[r²SCANh] La16In14SnRuO48 (P1): theoretical band gap E_g = 2.01 eV
[HSE06] As4P7 (C2/c): theoretical band gap E_g = 1.42 eV
[G0W0 with spin-orbit coupling] chromium tantalum rhenium oxide (CrTa2Re2O15) (P-1): theoretical band gap E_g = 2.56 eV
[HSE06] InRh(BO3)2 (R-3): theoretical band gap E_g = 4.08 eV
[G0W0 with spin-orbit coupling] rhombohedral RbGeI3 (R3m): theoretical band gap E_g = 1.16 eV
[HSE06] Al8V7O24(BO3)F (P1): theoretical band gap E_g = 2.30 eV
[HSE06] PbAlSbO6 (P312): theoretical band gap E_g = 3.19 eV
[HSE06] Y7Ir16SbO48 (P-31m): theoretical band gap E_g = 0.57 eV
[vdW-DF-cx] NbSiSb (P4/nmm): theoretical band gap E_g = 0.00 eV
[r²SCAN+U] La6Zn4O13 (Ima2): theoretical band gap E_g = 0.87 eV
[HSE06] Rb2Ca3Si4Te4O24 (R-3): theoretical band gap E_g = 5.36 eV
[HSE06] Sc2Ti2N5H (C2): theoretical band gap E_g = 1.84 eV
[HSE06] Sr2(SeO4)2·H2O (P3121): theoretical band gap E_g = 6.08 eV
[HSE06] ordered Hf0.5Zr0.5O2 (I-4m2): theoretical band gap E_g = 5.71 eV
[HSE06] sodium tin selenide (Na4SnSe4) (P-421c): theoretical band gap E_g = 2.48 eV [experimental value: Na4SnSe4 (tetragonal): band gap = 2.17 eV (single crystal)]
[G0W0 with spin-orbit coupling] calcium zinc tin oxide (Ca2ZnSn2O7) (Cmc21): theoretical band gap E_g = 4.32 eV
[HSE06] silver copper aluminum fluoride (Ag4CuAl2F12) (P-1): theoretical band gap E_g = 3.49 eV
[HSE06] Mg9W12(OH)2S24IBr9Cl6 (P3): theoretical band gap E_g = 2.17 eV
[HSE06] Hf2Ta2Ni4ZnSn3 (P-42m): theoretical band gap E_g = 0.40 eV
[r²SCAN+rVV10] K8Sr8PbSn7HCl38F (P1): theoretical band gap E_g = 3.49 eV
[HSE06] copper gold aluminum oxide (CuAuAl2O4) (P-6m2): theoretical band gap E_g = 2.22 eV
[r2SCAN] manganese thorium uranium nitride (Mn2ThU7N16) (P4mm): theoretical band gap E_g = 0.00 eV
[r²SCAN+rVV10] Sr2CBi (I-42d): theoretical band gap E_g = 1.22 eV
[HSE06] lithium barium antimonide (LiBaSb) (P63/mmc): theoretical band gap E_g = 1.26 eV
[r²SCAN+rVV10] strontium calcium tungsten oxide (Sr2CaWO6) (P21/c): theoretical band gap E_g = 3.59 eV [experimental value: band gap = 3.51 eV (double perovskite, powder, optical gap quoted from earlier work)]
[HSE06] AgCuZnSiTe4 (I-4): theoretical band gap E_g = 1.01 eV
[G0W0 with spin-orbit coupling] strontium tantalum oxide (Sr3Ta2O8) (C2/c): theoretical band gap E_g = 6.22 eV
[HSE06] Zn3BeTe4 (I-42m): theoretical band gap E_g = 2.79 eV
[HSE06] BaSi4O9 (Ama2): theoretical band gap E_g = 6.67 eV
[HSE06] potassium zinc selenide (K2Zn21Se22) (P1): theoretical band gap E_g = 2.04 eV
[HSE06] Ba4Cu2OSe2F4 (P-4m2): theoretical band gap E_g = 2.09 eV
[HSE06] CuMn15Se15At (Cm): theoretical band gap E_g = 2.53 eV